First-principles data

According to PBEsol, Ni₂CuAl (space group P3m1) has a density of states within about 0.4 eV of the Fermi energy of 0.596 states/eV per atom.
According to r2SCAN, RbOs₂S₆ (space group Fd-3m) has a density of states within about 0.4 eV of the Fermi energy of 0.883 states/eV per atom.
According to LDA (VWN), B2 MnZn (space group Pm-3m) has a density of states within about 0.4 eV of the Fermi energy of 0.707 states/eV per atom and a largest atomic spin magnetic moment of 3.217 Bohr magnetons. When Mn0.50Zn0.50 (alloy, β1, CsCl type, Pm-3m) is measured, the ordered moment is 3.4 μB (for Mn, canted, total Mn moment, neutron diffraction).
At the PBEsol level, Ti6C5N (space group P-3m1) (on the lattice of Zr6C5N) shows a density of states within about 0.4 eV of the Fermi energy of 0.249 states/eV per atom.
According to r2SCAN, pyrite-type OsSe₂ has a density of states within about 0.4 eV of the Fermi energy of 0.062 states/eV per atom.
At the PBE level, CoZn (space group P6/mmm) (spins alternating (0001) planes) shows a density of states within about 0.4 eV of the Fermi energy of 0.832 states/eV per atom, a largest atomic spin magnetic moment of 1.391 Bohr magnetons and an E − E(FM start) of 11.75 meV per Co atom.
At the PBEsol level, Ta₅TiC₆ (space group Cmmm) (+0.75% uniaxial strain along [100]) (remark: doubtful) shows a density of states within about 0.4 eV of the Fermi energy of 0.306 states/eV per atom.
At the PBEsol level, ordered Mo₀.₇₅W₀.₂₅O₂ (space group Immm) (at 20 GPa) shows a density of states within about 0.4 eV of the Fermi energy of 0.276 states/eV per atom.
At the PBE level, VO₂(R) (spins alternating (001) planes) (remark: doubtful: the cell isn't fully relaxed) shows a density of states within about 0.4 eV of the Fermi energy of 0.778 states/eV per atom, a largest atomic spin magnetic moment of 0.236 Bohr magnetons and a relative energy vs. FM start of 105.7 meV per V atom.
According to PBE, Chevrel-phase LiMo₆Se₈ (+3% uniaxial strain along [1-100]) has a density of states within about 0.4 eV of the Fermi energy of 0.537 states/eV per atom.
According to WC, CoNiSi4 (space group P4/nmm) has a density of states within about 0.4 eV of the Fermi energy of 0.213 states/eV per atom.
At the PBEsol level, β-Sn (space group I41/amd) shows a density of states within about 0.4 eV of the Fermi energy of 0.472 states/eV per atom.
According to r2SCAN, Ge₃Sb₄ (space group Fd-3m) has a density of states within about 0.4 eV of the Fermi energy of 0.641 states/eV per atom, an elastic stiffness c11 of 53.90 GPa, an elastic stiffness c12 of 50.67 GPa and an elastic stiffness c44 of -0.26 GPa.
At the SCAN level, Co₂FeAl (space group Cmcm) shows a density of states within about 0.4 eV of the Fermi energy of 0.266 states/eV per atom, a spin polarisation of the electronic states near the Fermi level of 55.87 % and a largest atomic spin magnetic moment of 2.882 Bohr magnetons. In experiments on CoFe0.5Al0.5 (Pm-3m), the ordered moment is 2.68 μB (film, 10 nm, for Fe, 300 K, XMCD sum rules).
At the LDA level, Hf₂ZrVSe₈ (space group P-3m1) shows a density of states within about 0.4 eV of the Fermi energy of 0.355 states/eV per atom, a spin polarisation of the electronic states near the Fermi level of 44.08 % and a largest atomic spin magnetic moment of 1.177 Bohr magnetons.
According to PBEsol, Pt4B3 (space group C2/c) (on the lattice of Ni4B3) has a density of states within about 0.4 eV of the Fermi energy of 0.215 states/eV per atom.
According to r²SCAN+D3(BJ), NbW3S4Se4 (space group Pm) (+0.75% uniaxial strain along [010]) has a density of states within about 0.4 eV of the Fermi energy of 0.229 states/eV per atom, an elastic strain energy of 0.634 meV per atom and a uniaxial stress (tension positive) of 1.426 GPa.
At the PBE level, Mn₂CuAuIn₈ (space group P422) (+2% uniaxial strain along [110]) shows a density of states within about 0.4 eV of the Fermi energy of 0.553 states/eV per atom, a spin polarisation of the electronic states near the Fermi level of 1.56 %, a largest atomic spin magnetic moment of 3.409 Bohr magnetons, an elastic strain energy of 1.633 meV per atom and a uniaxial stress (tension positive) of 1.278 GPa.
According to vdW-DF-cx, TiV₂NbO₈ (space group Cmmm) has a density of states within about 0.4 eV of the Fermi energy of 0.445 states/eV per atom, a spin polarisation of the electronic states near the Fermi level of 90.26 % and a largest atomic spin magnetic moment of 1.336 Bohr magnetons.
At the r2SCAN level, V2MoS6 (space group P42/mnm) (at 15 GPa) shows a density of states within about 0.4 eV of the Fermi energy of 0.592 states/eV per atom.
According to PBEsol, Hf₃Co₄Ni₂Si₆ (space group F222) (-0.5% biaxial strain in the (001) plane) has a density of states within about 0.4 eV of the Fermi energy of 0.627 states/eV per atom, an elastic strain energy of 0.826 meV per atom and a direction-averaged in-plane stress σip (positive for tension) of -1.980 GPa.
According to PBE, Ru₃PtNi₃Ge₄ (space group P3m1) (-2.25% biaxial strain in the (0001) plane) has a density of states within about 0.4 eV of the Fermi energy of 0.707 states/eV per atom.
At the PBEsol level, Mg14CuCoO16 (space group P4/mmm) (-3% biaxial strain in the (001) plane) (remark: doubtful: the run may have ended in a false, metastable or unconverged electronic or spin state) shows a density of states within about 0.4 eV of the Fermi energy of 0.226 states/eV per atom, a spin polarisation of the electronic states near the Fermi level of -33.51 % and a largest atomic spin magnetic moment of 2.249 Bohr magnetons.
According to PBE, NbInBi (space group Cc) has a density of states within about 0.4 eV of the Fermi energy of 0.617 states/eV per atom.